Calculated properties

crystal  space group  case  method  remark  result  expt.
2H-TaSe2  -  -2% uniaxial strain along [11-20]  r2SCAN+D3(BJ)  -  unit-cell edge length c 13.00 Å; ρ_calc 8.529 g/cm³; mean nearest-neighbour distance 2.580 Å; minimum first-shell coordination distance d_min of Se 2.580 Å; maximum distance from Se to its first-shell neighbors 2.598 Å; mean strain normal to the load axis 0.412 %  unstrained TaSe2 (2H hexagonal, P63/mmc): c = 12.7 Å (300 K); unstrained TaSe2 (2H, P63/mmc): density = 8.66 g/cm³
AgAuGa2Se4  #82  +0.75% uniaxial strain along [100]  HSE  -  unit-cell edge length c 11.13 Å; ρ_calc 6.350 g/cm³; mean nearest-neighbour distance 2.481 Å; minimum first-shell coordination distance d_min of Ag 2.652 Å; maximum distance from Ag to its first-shell neighbors 2.652 Å; mean strain normal to the load axis -0.301 %  -
AgZnPO4  #82  -  HSE  doubtful: two programs disagree under PBEsol  unit-cell edge length c 8.189 Å  -
RuTaO4  #13  -  r²SCAN  doubtful  unit-cell edge length c 5.040 Å  -
KRhF6  #148  +1% biaxial strain in the (10-10) plane  r²SCAN  -  unit-cell edge length c 7.272 Å; ρ_calc 3.724 g/cm³; mean nearest-neighbour distance 1.987 Å; minimum first-shell coordination distance d_min of K 2.789 Å; maximum distance from K to its first-shell neighbors 2.977 Å; strain perpendicular to the (10-10) plane -0.946 %  unstrained KRhF6 (R-3): a = 7.406, c = 7.271 Å (single crystal, 158 K, single-crystal XRD)
CdRuNi2C  #123  +1.5% uniaxial strain along [100]  r²SCAN  -  unit-cell edge length c 3.962 Å; ρ_calc 9.426 g/cm³; mean nearest-neighbour distance 2.116 Å; minimum first-shell coordination distance d_min of Cd 2.761 Å; maximum distance from Cd to its first-shell neighbors 2.796 Å; mean strain normal to the load axis -0.422 %  -
MgGeAs2  I-42d  -1.2% biaxial strain in the (100) plane  HSE  -  unit-cell edge length c 10.97 Å; ρ_calc 4.214 g/cm³; mean nearest-neighbour distance 2.470 Å; minimum first-shell coordination distance d_min of Mg 2.604 Å; maximum distance from Mg to its first-shell neighbors 2.607 Å; strain perpendicular to the (100) plane 1.181 %  -
ordered EuS0.5Te0.5  #123  +3% uniaxial strain along [100]  GGA-PBEsol  -  unit-cell edge length c 6.092 Å; ρ_calc 6.726 g/cm³; mean nearest-neighbour distance 3.046 Å; minimum first-shell coordination distance d_min of Eu 3.046 Å; maximum distance from Eu to its first-shell neighbors 3.066 Å; mean strain normal to the load axis -0.791 %  -
NbMo3Se2Te6  P3m1  -  r2SCAN+rVV10  doubtful: two programs disagree under rev-vdW-DF2  unit-cell edge length c 27.70 Å  -
FeNi4Zn2Sn  #123  -  GGA-PBEsol  not the ground state; doubtful  unit-cell edge length c 6.168 Å  -
CaSiF6  R-3  -2% uniaxial strain along [0001]  HSE  -  unit-cell edge length c 13.41 Å; mean nearest-neighbour distance 1.764 Å; minimum first-shell coordination distance d_min of F 1.693 Å; maximum distance from F to its first-shell neighbors 1.693 Å  unstrained CaSiF6 (R-3): a = 5.35, c = 13.583 Å (laboratory powder X-ray diffraction)
Co6LiZnGa4  I4/mmm  -0.5% biaxial strain in the (100) plane  r²SCAN  -  unit-cell edge length c 16.77 Å; ρ_calc 8.677 g/cm³; mean nearest-neighbour distance 2.416 Å; minimum first-shell coordination distance d_min of Li 2.444 Å; maximum distance from Li to its first-shell neighbors 2.836 Å; strain perpendicular to the (100) plane 0.298 %  -